Calculated properties

Q: What does HSE06@PBE give for Cd4SnGeSi2N8 (P1, #1)?
A: The calculated E_gap is 2.18 eV.

Q: What does PBEsol give for KCrO2 (C2/m, #12)?
A: The calculated E_gap is 1.40 eV.

Q: What does rVV10 give for Mn2Ge2Se2TeS (Pm, #6) (remark: not the ground state)?
A: The calculated E_gap is 0.00 eV.

Q: What does HSE06@PBE give for AgNbS3 (R3c, #161)?
A: The calculated E_gap is 1.02 eV.

Task: estimate the PBE result for W3MoS4Se4 (Pm, #6) (+0.75% uniaxial strain along [010]).
Answer: calculated E_gap 0.73 eV

Task: estimate the HSE06 result for BiMnO3 (C2/m, #12).
Answer: calculated E_gap 0.00 eV
As measured, BiMnO3 (monoclinic distorted perovskite, C2/c) has a band gap of 0.9 eV (powder, soft X-ray emission and absorption).

Q: What does PBE give for open-framework Si (Si24) (Cmcm) (-2.25% biaxial strain in the (001) plane)?
A: The calculated E_gap is 0.40 eV.
When unstrained Si (Cmcm) is measured, the band gap is 1.29 eV (powder, optical absorption edge).

Task: estimate the PBEsol result for NaLiNb2O6 (R3, #146) (-1% biaxial strain in the (11-20) plane).
Answer: calculated E_gap 3.10 eV

Q: What does LDA give for MoCo2B4 (Immm, #71)?
A: The calculated E_gap is 0.00 eV.

Q: What does LDA (VWN) give for alpha-SnO (P4/nmm) (+2% biaxial strain in the (001) plane)?
A: The calculated E_gap is 0.31 eV.
Experimentally, unstrained SnO (P4/nmm) has a band gap of 0.7 eV (indirect, optical absorption).

Q: What does PW91 give for GaAlBN3 (P3m1) (at 3 GPa)?
A: The calculated E_gap is 2.91 eV.

Q: What does PBEsol give for ordered Ge0.75Si0.25 (Cm, #8) (+3% biaxial strain in the (001) plane, other dimensions held)?
A: The calculated E_gap is 0.00 eV.

Task: estimate the LDA result for InAl2P2As (Imm2, #44).
Answer: calculated E_gap 1.14 eV

Q: What does SCAN give for CoNi2Si6 (Immm)?
A: The calculated E_gap is 0.00 eV.

Task: estimate the PBE+D3(BJ) result for HfPt2Te6 (C2/m).
Answer: calculated E_gap 0.00 eV

Task: estimate the LDA result for Mo4SeTe7 (P3m1).
Answer: calculated E_gap 0.36 eV